Simulation summary

* CsBi4Te6 (space group C2/m): LAK lattice constant a 54.463 Å, cell length b 4.542 Å, lattice parameter c 14.890 Å, lattice angle β 99.45 degrees [measured: a = 51.92, b = 4.402, c = 14.512 Å (single crystal, 293 K, single-crystal X-ray diffraction, on the paper's own axes)]
* A15 Nb3Ge (space group Pm-3n, cubic): RPBE net magnetization 0.0 μ_B/atom
* Ni3V2O8 (space group Cmce): hybrid DFT (HSE06) local spin moment on Ni 1.70 Bohr magnetons [measured: ordered moment = 2.4 μB (single crystal, for Ni, 0.1 K, single-crystal neutron diffraction)]
* hexagonal NaAl11O17 (space group P6_3/mmc, hexagonal): hybrid DFT (HSE06) V/N 11 A^3/atom [measured: volume = 10.53 Å³/atom (diffraction)]
* MgO (space group Fm-3m): revPBE+D3 TO(Γ) frequency 409 cm-1 [measured: zone-centre TO phonon = 398 cm⁻¹ (table mostly at 300 K)]
* CoSb3 skutterudite: r2SCAN+D4 (remark: without LO-TO splitting) top zone-centre optical mode 274 cm-1 [measured: highest zone-centre phonon = 275 cm⁻¹ (skutterudite, highest infrared-active F_u mode, far-infrared spectroscopy)]
* K4Nb6O17 (space group Pna21): DFT (PBEsol) (remark: the highest of several in any direction) ν_LO(Γ) 922 cm-1
* B2 TiCo (space group Pm-3m, cubic): vdW-DF-cx lattice constant a 2.945 Å [measured: a = 2.996 Å (CsCl type (B2))]
* 2H-SnS2 (space group P-3m1): revPBE+D3 V/N 22 A^3/atom
* cubic Mg2Sn: HSEsol ε_inf 15.4 [measured: electronic permittivity = 15.5]
* Ruddlesden-Popper Ba2ZrS4: hybrid DFT (HSE06) theoretical band gap 1.4 eV
* rock-salt NaCl (space group Fm-3m): hybrid DFT (HSE06) ΔH_f -1.9 eV/atom [measured: formation enthalpy = -411 kJ/mol (298 K, bomb calorimetry)]
* perovskite BaZrS3 (space group Pnma): DFT (r2SCAN) ΔH_f -2.1 eV/atom
* SrCrO4 (space group P21/c), on the r2SCAN structure: an optimally tuned hybrid with spin-orbit coupling theoretical band gap 5.1 eV [measured: band gap = 2.45 eV (monazite-type, optical absorption)]
* monoclinic V6O13 (space group C2/m, monoclinic): r2SCAN+rVV10 bulk elastic modulus 192 GPa
* tetragonal PbO (space group P4/nmm, tetragonal): hybrid DFT (HSE06) ΔH_f -1.1 eV/atom [measured: formation enthalpy = -219 kJ/mol, or -1.13 eV/atom (α, tetragonal)]
* C14 YOs2 (space group P6_3/mmc, hexagonal): DFT (r2SCAN) energy of cohesion 7.07 eV/atom
* hexagonal BaV6O11 (space group P6_3/mmc, hexagonal): PBE+D3 V/N 10 A^3/atom
* orthorhombic CsB3O5 (space group P2_12_12_1, orthorhombic), at the r2SCAN geometry: hybrid DFT (HSE06) theoretical band gap 7.2 eV [measured: optical gap = 7.42 eV (absorption edge)]
* rutile MgF2 (space group P42/mnm): BEEF-vdW polycrystalline shear modulus G 50.6 GPa, tensile modulus (isotropic) 128 GPa, orientation-averaged Poisson's ratio 0.262, C11 124 GPa, C12 76.1 GPa, C13 54.5 GPa [measured: shear modulus = 54.7 GPa, Young's modulus = 138 GPa (298 K), Poisson's ratio = 0.28 (298 K), C11 = 140.8 GPa (single crystal, 300 K), C12 = 90 GPa (298 K, ultrasonic pulse superposition), C13 = 61.5 GPa (tetragonal, single crystal, 298 K)]
* orthorhombic CdSb (space group Pbca, orthorhombic): hybrid DFT (HSE06) theoretical band gap 0.5 eV [measured: band gap = 0.45 eV (300 K, quoted from Ermanis and Miller)]
* chalcopyrite-type ZnGeP2: r2SCAN-L V/N 20 A^3/atom [measured: volume = 20.05 Å³/atom (diffraction)]
* hexagonal Ti5Si3 (space group P6_3/mcm, hexagonal): DFT (PBEsol) V/N 15 A^3/atom [measured: volume = 15.57 Å³/atom (diffraction)]
* Ba3MgTa2O9 (space group P-3m1): rVV10 lattice constant a 5.836 Å, lattice parameter c 7.172 Å [measured: a = 5.774, c = 7.094 Å (1:2 ordered hexagonal perovskite)]
* Rh2FeSn (space group I4/mmm): AM05 lattice constant a 4.074 Å, lattice parameter c 7.002 Å [measured: a = 4.15, c = 6.912 Å (tetragonally distorted Heusler, 293 K)]
* alpha-Bi2O2(SeO3): DFT (PBEsol) ΔH_f -1.2 eV/atom [measured: formation enthalpy = -884.5 kJ/mol (polycrystal, 298.15 K, decomposition equilibrium)]
* cubic CoSe2: revPBE local spin moment on Co 0.90 Bohr magnetons
* YbCl2 (space group Pbca): vdW-DF-cx lattice constant a 6.571 Å, cell length b 12.773 Å, lattice parameter c 6.869 Å [measured: a = 6.7, b = 13.18, c = 6.96 Å (diffraction, on the paper's own axes)]
* Zr2SnC MAX phase: hybrid DFT (HSE06) C33 244 GPa, C44 98.4 GPa, C66 90.3 GPa
* ScAg2 (space group I4/mmm): r2SCAN0 lattice constant a 3.525 Å, lattice parameter c 8.942 Å [measured: a = 3.519, c = 8.992 Å (MoSi2 type)]
* 3C-SiC (space group F-43m): HSE06+D3 bulk elastic modulus 242 GPa [measured: bulk modulus = 210 GPa (β (cubic))]
* Heusler Ni2MnSn: revPBE local spin moment on Ni 0.25 Bohr magnetons, local spin moment on Mn 3.63 Bohr magnetons